Simulation summary

crystal & symmetry & system & theory & remark & result & observed \\
\hline
Nb2Ta2CN3 & P-6m2, no. 187 & biaxial ε_∥ = -0.8%, (0001) plane & PBE & - & out-of-plane strain normal to (0001) 0.784 % & - \\
NiAg2 & Immm & - & PBEsol & - & Fermi-surface average of v_F 4.691 10⁵ m/s & - \\
InCs2PBr6 & P4/mmm, no. 123 & - & SevenNet-l3i5 (machine-learned potential) & - & E_f -1.07 eV atom⁻¹ & - \\
TiTaAl2 intermetallic & Pmmm, no. 47 & under an applied pressure of 3 GPa & WC & - & D(E) averaged from about 0.2 eV below to about 0.2 eV above E_F 0.638 states/eV per atom; Fermi-surface average of v_F 4.166 10⁵ m/s & - \\
V6CN2 & P312, no. 149 & - & SevenNet-0 (machine-learned potential) & without LO-TO splitting & highest Γ-point phonon frequency 571 cm⁻¹ & - \\
WSnS4 (tungsten tin sulfide) & P-6m2, no. 187 & biaxial ε_∥ = +2.4%, (0001) plane & PBE+D3(BJ) & - & volume per atom 20.3 Å^3/atom & - \\
TiSiC2 & P3m1, no. 156 & constrained to the HfSiC2 lattice & r2SCAN & - & computed minimum direct band gap 1.238 eV & - \\
YAl3InN5 (yttrium aluminum indium nitride) & Imm2, no. 44 & constrained to the YSc3InN5 lattice & r2SCAN & doubtful & harmonic average of the effective mass of holes over crystal directions 0.425 m_e & - \\
Y3Sc2InN6 & Cm & -1.5% biaxial strain in the (010) plane & PBEsol & - & computed bandgap 0.51 eV & - \\
SnSi5C3Ge3 & P3m1, no. 156 & -1% axial strain in the [0001] direction & WC & - & D(E) averaged from about 0.4 eV below to about 0.4 eV above E_F 0.121 states/eV per atom & - \\
cassiterite (tin dioxide) & - & biaxial ε_∥ = +0.5%, (001) plane & rigid-ion Morse (force field) & - & lowest zone-centre optic mode frequency (negative when imaginary) 170.8 cm⁻¹ & - \\
θ-tantalum nitride & - & - & MACE-MPA-0 (machine-learned potential) & - & volume per atom 10.9 Å^3/atom & volume 10.78 Å³/atom (diffraction) \\
ZrMo3N4 & P2/m & - & r2SCAN & - & crystal density 8.572 g/cc; average distance from each atom to its closest neighbor 2.186 Å; lattice parameter along the a axis 5.009 Å; lattice parameter b 2.928 Å; unit cell dimension c 5.748 Å; lattice parameter β (conventional cell) 90.16 deg & - \\
manganese sulfide & I-4m2, no. 119 & biaxial ε_∥ = -0.75%, (001) plane & PBE & - & net magnetic moment μ 0.00 Bohr magnetons per atom & - \\
Hf4WC5 (hafnium tungsten carbide) & R-3m, no. 166 & +0.8% axial strain in the [0001] direction & PBEsol & - & lattice parameter along the a axis 3.206 Å; unit cell dimension c 39.73 Å; crystal density 13.49 g/cc; average distance from each atom to its closest neighbor 2.261 Å; shortest center-to-vertex distance in the C coordination polyhedron 2.211 Å; longest C bond length in the first coordination shell 2.304 Å & - \\
tungsten trioxide & Cmcm, no. 63 & -2% axial strain in the [100] direction & PBE & without LO-TO splitting & highest Γ-point phonon frequency 966 cm⁻¹ & - \\